We ran LDA on rhombohedral Bi3Se4 in No. 166 and found that its density of states within about 0.2 eV of the Fermi level is 0.388 states/eV per atom. When rhombohedral MnCr2GeSe6 in No. 146 is calculated with BLYP, the theoretical band gap is 0.00 eV. We ran MACE-MPA-0 (machine-learned potential) on hexagonal TmZnIn in No. 194 and found that its lowest optical phonon at the zone centre (negative if imaginary) is -84.10 cm⁻¹. We ran PBEsol on orthorhombic Ba3CdO4 in No. 38 and found that its volume is 19.6 Å³/atom. When tetragonal Li2CN2 in No. 139 is calculated with PET-OMat-S (machine-learned potential), the volume is 11.9 Å³/atom. When Li2CN2 (I4/mmm) is measured, the volume is 11.78 Å³/atom (diffraction). We ran MS-B86bl on tetragonal NaCaIrH6 in No. 129 (-0.8% (001) biaxial strain) and found that its energy relative to the unstrained cell is 0.550 meV/atom and its mean in-plane stress, positive in tension is -0.874 GPa. We ran BEEF-vdW on tetragonal Lu3Co2Zn in No. 123 and found that its net magnetic moment is 0.11 μB/atom. We ran r2SCAN on monoclinic CoNiSi2 in No. 4 (+2.4% (010) biaxial strain) and found that its longest distance from Ni to its first shell of neighbours is 2.804 Å and its strain normal to the (010) plane is -1.941 %. When Pb2Zn3S5 in R3m (at 3 GPa) is calculated with PBEsol, the hole mass (harmonic mean over directions) is 0.558 m_e. When Zr2HfSn2Se10 in P3m1 is calculated with r2SCAN+rVV10, the volume is 25.9 Å³/atom. We ran GW (G0W0@HSE06) on tetragonal Ag2BaNb2O7 in No. 139 and found that its theoretical band gap is 2.74 eV. When trigonal GaB2P2Sb in No. 156 is calculated with r2SCAN, the volume is 16.6 Å³/atom.